DFT results

1. ZrTiO4 [Cmmm, No. 65], biaxially strained by +3.6% in the (001) plane: HSE06 calculated lowest direct band-gap energy E_dir 3.841 eV; vs measured: unstrained ZrTiO4 (alloy, Pbcn): band gap 3.65 eV (diffuse reflectance at room temperature)
2. NiMn [R-3m, No. 166], biaxially strained by -1.5% in the (0001) plane: PBE N(E) within ~0.2 eV of EF 1.559 states/eV per atom, ⟨vF⟩ 2.938 10⁵ m/s
3. body-centered cubic Nb: PBE V/N 18.1 Å^3/atom; vs measured: volume 17.98 Å³/atom (diffraction)
4. ZrYAg6 [R-3m, No. 166], with the lattice vectors of ErYAg6: PBEsol average nearest-neighbor distance 2.871 Å, average of the 8 shortest interatomic distances from the Zr site 2.905 Å
5. Hf5CN4 [I4/mmm, No. 139], -4.5% axial strain in the [110] direction: PBE V/N 11.5 Å^3/atom
6. CuCl2 [Fm-3m, No. 225]: LDA (remark: doubtful: it includes the strain energy of another functional's geometry) total energy with respect to the R-3m structure 371.8 meV/atom
7. TeF4 [P212121], +1.5% shear strain between [001] and [010]: PBE+D3(BJ) calculated VBM–CBM gap 3.87 eV
8. CaZn2As2 [P-3m1]: PBE (remark: without LO-TO splitting) highest optical phonon frequency at Γ 218 1/cm
9. In2AlAsSb2 [Imm2], -4.5% biaxial strain in the (001) plane: PBE lattice parameter a 4.270 Å, b lattice parameter 4.308 Å, c 19.81 Å, crystal density 5.240 g cm⁻³, average nearest-neighbor distance 2.663 Å, minimum distance from As to its nearest neighbors 2.526 Å
10. Pb2HfTiO6 [Pmm2, No. 25], biaxially strained by +0.5% in the (001) plane: HSE06 calculated VBM–CBM gap 3.63 eV
11. InGaAl2P4 [Pm], -1.5% uniaxial strain along [010]: PBEsol V/N 21.3 Å^3/atom
12. NaZn2Al2 [I4/mmm], +2.4% shear strain between [001] and [110]: LDA average nearest-neighbor distance 2.656 Å, minimum distance from Na to its nearest neighbors 3.025 Å, first-shell Na bond distance (max.) 3.077 Å
13. Na5NiSO2 [P4/mmm], +1% biaxial strain in the (100) plane: PBE net spin moment 0.11 Bohr magnetons per atom
14. BaCaTi2O6 [Imm2]: PBE E_f -3.09 eV atom⁻¹
15. Hf3TiNb2N6 [C2/m], +3% uniaxial strain along [001]: r2SCAN N(E) within ~0.4 eV of EF 0.349 states/eV per atom, E_strained − E_unstrained 10.57 meV/atom, σ_uniaxial (tensile > 0) 10.36 GPa
16. CdIn4As4S [R3m, No. 160], biaxially strained by +1% in the (10-10) plane: r2SCAN E_strained − E_unstrained 1.725 meV/atom, direction-averaged in-plane stress σip (positive for tension) 1.018 GPa
17. CsRbPtCl6 [F-43m]: HSE06@PBE calculated lowest direct band-gap energy E_dir 3.365 eV
18. ZrHf3O8 [Cmmm, No. 65]: MACE-MPA-0 (machine-learned potential) B0 206 GPa
19. GdRhAg [Pnma, No. 62]: PBE+U net spin moment 2.37 Bohr magnetons per atom
20. PtSnS [P213]: PBEsol CBM effective mass 1.77 m_0
21. AlBN2 [Pmc21, No. 26], +1% axial strain in the [100] direction: r2SCAN (remark: doubtful) hole effective mass (harmonic mean over directions) 0.923 m_0
22. PbSnBr4 [R-3m, No. 166]: rev-vdW-DF2 B0 16 GPa
23. Ag2Cu3 [R-3m]: LDA (remark: doubtful: it includes the strain energy of another functional's geometry) E_f 0.13 eV atom⁻¹
24. Janus SnSSe [P3m1, No. 156]: PBE+D3(BJ) G_Hill 21.26 GPa, Young's modulus E in the Hill approximation 53.08 GPa, elastic stiffness constant C11 113.6 GPa, elastic stiffness constant C12 31.12 GPa, elastic stiffness constant C13 15.60 GPa
25. HfZrGe2O8 [I-4m2, No. 119]: PBEsol CBM effective mass 0.50 m_0
26. Dy2Fe3B6 [Cmmm, No. 65]: PBE E_f -0.49 eV atom⁻¹
27. LuYTi2O6 [P4/mmm, No. 123]: PW91 N(E) within ~0.2 eV of EF 0.392 states/eV per atom
28. MnSb2F12, atomically thin sheet, uniaxial strain of +0.75% in the sheet plane, transverse to the shortest primitive vector: PBEsol E_vac − E_CBM 6.17 eV
29. In2GaP3 [P3m1, No. 156], biaxially strained by +1% in the (0001) plane: PBEsol CBM effective mass 0.06 m_0
30. PdNi3 [Pmmm, No. 47]: PBEsol net spin moment 0.59 Bohr magnetons per atom; vs measured: Ni0.75Pd0.25 (alloy, Fm-3m): saturation moment per atom 0.59 μB
31. wurtzite MgTe [P63mc, No. 186], +2.4% axial strain in the [0001] direction: MACE-MPA-0 (machine-learned potential) E_strained − E_unstrained 3.177 meV/atom, σ_uniaxial (tensile > 0) 1.247 GPa
32. Hg2Si2S3Te3 [C2/m, No. 12]: rev-vdW-DF2 (remark: doubtful) N(E) within ~0.2 eV of EF 0.347 states/eV per atom